Computed values

When HfSnSe₄ (space group I4₁/a) is calculated with PET-OMAD-S (machine-learned potential), the V/N is 23.8 Å³ per atom. When ordered In₀.₇₅Al₀.₁₂₅Ga₀.₁₂₅P (space group Amm2) is calculated with MACE-MPA-0 (machine-learned potential), the V/N is 20.3 Å³ per atom. We ran optB86b-vdW on Bi3SbS6 (space group R-3m) and found that its V/N is 25.6 Å³ per atom. When ordered Hg₀.₅Zn₀.₅Se₀.₅Te₀.₅ (space group R3m) (-2% biaxial strain in the (10-10) plane) is calculated with r²SCAN, the V/N is 28.4 Å³ per atom. When Ge₂N₂O (space group Imm2) is calculated with PBE+D3, the V/N is 14.0 Å³ per atom. When Ge2N2O (Cmc21) is measured, the volume is 13.68 Å³/atom (diffraction). We ran PBE+U on Rb2MnCu3F10 (space group P-1) and found that its V/N is 15.8 Å³ per atom. When WMo2S6 (space group P3m1) (+1% uniaxial strain along [11-20]) is calculated with GFN1-xTB (tight binding) (remark: doubtful: it relaxed to a cell whose proportions differ from the given one's by over 8%), the V/N is 17.4 Å³ per atom. We ran PET-OMAD-S (machine-learned potential) on inverse spinel MgGa₂O₄ (space group Imma) (+2.25% uniaxial strain along [001]) and found that its V/N is 10.3 Å³ per atom. We ran PBEsol on ordered ScVGe₀.₅Si₀.₅ (space group P4mm) and found that its V/N is 16.4 Å³ per atom. When SnO2 (space group P63mc) (+1.5% biaxial strain in the (0001) plane) is calculated with LDA, the V/N is 12.5 Å³ per atom. In experiments on unstrained SnO2 (P42/mnm), the volume is 11.92 Å³/atom (diffraction). When ordered ScGa₀.₅Al₀.₅Se₃ (space group R3) is calculated with PBEsol, the V/N is 22.7 Å³ per atom. When ZrVC₂ (space group R3̄m) (-3.6% uniaxial strain along [11-20]) is calculated with PW91, the V/N is 10.7 Å³ per atom.